{"compound": "MnAu2Ga", "space_group": "No. 225", "method": "LDA", "computed band gap [eV]": 0.00}
{"compound": "Ca4As2BrI", "space_group": "R-3m", "method": "LAK", "computed band gap [eV]": 2.00}
{"compound": "Cs2O8IBr", "space_group": "No. 119", "method": "HSE06", "remark": "doubtful: two programs disagree under PBEsol", "computed band gap [eV]": 4.82}
{"compound": "ZnMoO4", "space_group": "P2/c", "system": "-3% biaxial strain in the (100) plane", "method": "HSE06", "computed band gap [eV]": 3.74, "measured": "unstrained ZnMoO4 (wolframite, P2/c): band gap = 3.22 eV"}
{"compound": "Na2YScS4", "space_group": "P2/m", "method": "RS-DDH", "computed band gap [eV]": 3.30}
{"compound": "ScAu2NiB", "space_group": "P4/mmm", "method": "HSE06", "computed band gap [eV]": 0.00}
{"compound": "BeO", "space_group": "P42/mnm", "system": "-2% uniaxial strain along [110]", "method": "MS0", "computed band gap [eV]": 8.28, "measured": "unstrained BeO (wurtzite, P63mc): band gap = 10.6 eV"}
{"compound": "V4Ni", "space_group": "No. 12", "method": "r2SCAN", "computed band gap [eV]": 0.00}
{"compound": "MgPb3SeSTe2", "space_group": "No. 6", "method": "HSEsol", "computed band gap [eV]": 1.41}
{"compound": "Li2TlInI4", "space_group": "P2/m", "method": "r²SCAN50", "computed band gap [eV]": 4.27}
{"compound": "ZnHfN2", "space_group": "No. 156", "system": "uniaxial [0001] strain of +4.5%, laterally clamped", "method": "rev-vdW-DF2", "computed band gap [eV]": 2.01}
{"compound": "Al7P2Bi3Sb2", "space_group": "No. 160", "method": "r²SCAN+rVV10", "computed band gap [eV]": 0.00}
{"compound": "WMoSe2S2", "space_group": "No. 1", "method": "LDA", "computed band gap [eV]": 0.86, "measured": "WMoSe2S2 (alloy, P63/mmc): optical gap = 1.74 eV (nanostructure, UV-Vis absorbance)"}
{"compound": "HfNbPd4", "space_group": "No. 47", "method": "HSE06", "computed band gap [eV]": 0.00}
{"compound": "KInSe2", "space_group": "No. 119", "method": "r²SCANh", "computed band gap [eV]": 1.91, "measured": "KInSe2 (C2/c): optical gap = 2.71 eV (at an unstated temperature, from a Tauc plot of absorption, on a film)"}
{"compound": "Ba2AlTaO6", "space_group": "No. 225", "method": "WC", "computed band gap [eV]": 3.67}